First-principles data

With HSE06, we obtain for sodium disulfide [C2/m] a theoretical Eg (direct) of 2.551 eV. Calculations on SrCaNBr [P6₃mc] (on the lattice of SrCaNI) with DD-PBE0 yield a theoretical Eg (direct) of 3.366 eV. With PBEsol, we obtain for Cu₂GaAlSe₄ [I4̄] (+3.6% shear strain between [110] and [001]) a theoretical Eg (direct) of 0.457 eV. Calculations on chalcopyrite zinc germanium phosphide with TM yield a theoretical Eg (direct) of 1.279 eV. Measurements on it find a smallest direct gap of 2.34 eV (300 K, reflectance spectra). With B3LYP, we obtain for ZrPt₂O₆ [P3̄1m] a theoretical Eg (direct) of 3.515 eV. Calculations on InAl₇N₅AsP₂ [Pm] (+2% uniaxial strain along [010]) with evGW@r²SCAN yield a theoretical Eg (direct) of 1.127 eV. With r²SCANh, we obtain for TiSe2 [P21/c] (remark: doubtful) a theoretical Eg (direct) of 0.833 eV. As measured, TiSe2 (P-3c1) has a band gap of 0.15 eV (film, 1 layer, 10 K, ARPES). With HSE06+D3(BJ), we obtain for vanadium pentasulfide [P2₁/m] (+0.5% biaxial strain in the (001) plane) a theoretical Eg (direct) of 0.537 eV, a strain-induced change in total energy of 0.382 meV atom⁻¹ and a half-trace of the in-plane stress tensor (compression negative) of 0.645 GPa. Calculations on TiAs₂O₆Cl₂ [P3̄] with HSE06+D3(BJ) yield a theoretical Eg (direct) of 5.003 eV, a GH of 15.43 GPa, a VRH Young's modulus of 34.39 GPa, an elastic stiffness coefficient c11 of 61.60 GPa, an elastic stiffness coefficient c12 of -4.07 GPa and an elastic stiffness coefficient c13 of 5.25 GPa. With HSE06, we obtain for InGaN₂ [I4̄2d] (+0.5% biaxial strain in the (001) plane) a theoretical Eg (direct) of 1.455 eV. As measured, In0.5Ga0.5N (alloy, wurtzite, P63mc) has a band gap of 1.75 eV (film, 295 K, optical absorption). With RS-DDH, we obtain for NbPO5 [P4/nmm] (on the lattice of NbAsO5) a theoretical Eg (direct) of 5.742 eV. Calculations on Ba₂SrAs₂ [P3̄m1] (+0.75% biaxial strain in the (0001) plane) with PBEsol yield a theoretical Eg (direct) of 0.535 eV. With mBJ, we obtain for sodium cadmium phosphate [I4̄] a theoretical Eg (direct) of 6.758 eV. With AM05, we obtain for stannite Cu2HgGeS4 [I-42m] a theoretical Eg (direct) of 0.184 eV. Measurements on Cu2HgGeS4 (high-temperature orthorhombic, Pmn21) find a band gap of 1.6 eV. Calculations on Bi3AsS2Se4 [Cm] with HSEsol yield a theoretical Eg (direct) of 0.774 eV. With HSE06, we obtain for RhBiSe [P2₁3] (at 10 GPa) a theoretical Eg (direct) of 1.147 eV. With HSE06, we obtain for Pb₆CdSe₇ [I4/mmm] (+1% biaxial strain in the (110) plane, other dimensions held) a theoretical Eg (direct) of 1.023 eV, a strain-induced change in total energy of 2.025 meV atom⁻¹ and a half-trace of the in-plane stress tensor (compression negative) of 1.085 GPa. Calculations on Ga₆Si₅ [R3̄c] (on the lattice of Al6Si5) with HSE06 yield a theoretical Eg (direct) of 0.708 eV. With PBEsol, we obtain for HgMoO4 [C2/c] (-2.4% biaxial strain in the (100) plane) a theoretical Eg (direct) of 2.314 eV. With PBEsol, we obtain for NaAlS₂ [P4̄m2] a theoretical Eg (direct) of 2.558 eV. With PBEsol, we obtain for perovskite bismuth indate [Pna2₁] (+1.2% biaxial strain in the (001) plane) a theoretical Eg (direct) of 2.831 eV. Calculations on B3 beryllium sulfide (+2% biaxial strain in the (110) plane, other dimensions held) with sX-LDA yield a theoretical Eg (direct) of 6.211 eV, a strain-induced change in total energy of 8.497 meV atom⁻¹ and a half-trace of the in-plane stress tensor (compression negative) of 4.892 GPa. Calculations on lithium orthotantalate [C2/m] (-2% biaxial strain in the (001) plane) with DD-PBE0 yield a theoretical Eg (direct) of 4.597 eV. In the lab, unstrained Li3TaO4 (alloy, Fm-3m) shows a smallest direct gap of 4.95 eV (diffuse reflectance). Calculations on La₆MoO₁₂ [R3̄] (at 4 GPa) with HSEsol yield a theoretical Eg (direct) of 3.690 eV.